Simulation summary

Within SevenNet-0 (machine-learned potential), AgPS (Pnma) (at 3 GPa) is found to have a volume of 20.2 Å³ per atom.
Mg4ZnO5 (I4/m) (+1.5% biaxial strain in the (100) plane) was studied in PET-MAD-S 1.6 (machine-learned potential), where its volume equals 9.5 Å³ per atom.
CaMg5P4 (P-3m1) (+1.6% biaxial strain in the (0001) plane) was studied in SevenNet-l3i5+D3(BJ) (machine-learned potential), where its volume equals 20.2 Å³ per atom.
Ti5Mo (Cmmm) was studied in PET-OMat-S (machine-learned potential), where its volume equals 17.0 Å³ per atom.
InGa5PBi5 (P3m1) was studied in DFT-HSE06, where its volume equals 31.0 Å³ per atom.
Within LDA+U, BaTiWO6 (P312) is found to have a volume of 14.3 Å³ per atom.
Within MS0, TaW3Mo4 (Pmmm) is found to have a volume of 15.8 Å³ per atom.
Within r2SCAN+D4, mercurous fluoride (HgF) (I4/mmm) (at 8 GPa) is found to have a volume of 16.0 Å³ per atom. In the lab, HgF (I4/mmm) at ambient pressure shows a volume of 18.25 Å³/atom (diffraction).
Within DFT-r2SCAN, Cs2AcLaS4 (P2/m) is found to have a volume of 34.1 Å³ per atom.
In4SnGeS2 (I-4) was studied in DFT (LDA), where its volume equals 28.1 Å³ per atom.
Within DFT-HSE06, Pd2AuAl (P4/mmm) is found to have a volume of 15.2 Å³ per atom.
Within vdW-DF3-opt1, Pd2LiCd5 (Cmmm) is found to have a volume of 17.5 Å³ per atom.
Hf2MoFe (Fm-3m) was studied in r2SCAN-L, where its volume equals 16.8 Å³ per atom.
Sr2Pt2Si3Ge3 (C2) was studied in AM05, where its volume equals 19.2 Å³ per atom.
Cd5Se3Te2 (R3m) (+0.75% uniaxial strain along [0001]) was studied in bond-order (force field), where its volume equals 30.1 Å³ per atom.
ScAl2N3 (I-4m2) (+1% uniaxial strain along [001]) was studied in SevenNet-0 (machine-learned potential), where its volume equals 11.9 Å³ per atom.
KS8 (I4/mmm) was studied in r2SCAN+D4, where its volume equals 28.8 Å³ per atom.
Within TM, BaPtCd3 (I4mm) is found to have a volume of 25.2 Å³ per atom.
Au3Ag (Pmm2) was studied in EAM (force field), where its volume equals 16.9 Å³ per atom.
MgBeZn2Se4 (P3m1) was studied in SevenNet-0 (machine-learned potential), where its volume equals 22.9 Å³ per atom.
Within DFT-PBEsol, Y2AuAg (Fm-3m) is found to have a volume of 22.6 Å³ per atom.
Within DFT-HSE06, HfMoV4 (F-43m) is found to have a volume of 14.9 Å³ per atom.
TiNbWN3 (Cm) was studied in DFT-r2SCAN, where its volume equals 10.2 Å³ per atom.
Mg2HfZr7Zn2 (I4mm) was studied in DFT-r2SCAN, where its volume equals 21.8 Å³ per atom.
Within DFT-HSE06, aluminum antimonate (AlSbO4) (Cmmm) is found to have a volume of 10.1 Å³ per atom.
Within PET-MAD-S 1.6 (machine-learned potential), Nb5Mo (P4/mmm) is found to have a volume of 17.8 Å³ per atom.
RbCu3O2 (P-3m1) was studied in DFT-r2SCAN, where its volume equals 19.4 Å³ per atom.
Within DFT (LDA), Cu2TlAlS3Se (P1) is found to have a volume of 20.1 Å³ per atom.
Within BEEF-vdW, NiIr7 (Fm-3m) is found to have a volume of 14.3 Å³ per atom.
Within DFT-r2SCAN, Mg2SiSe4 (I-42m) is found to have a volume of 27.1 Å³ per atom.
NaAgLiSb (P6_3mc) (+1% biaxial strain in the (0001) plane) was studied in DFT-HSE06, where its volume equals 22.5 Å³ per atom.
Na2BiInSe4 (P2/m) was studied in DFT-r2SCAN, where its volume equals 25.6 Å³ per atom.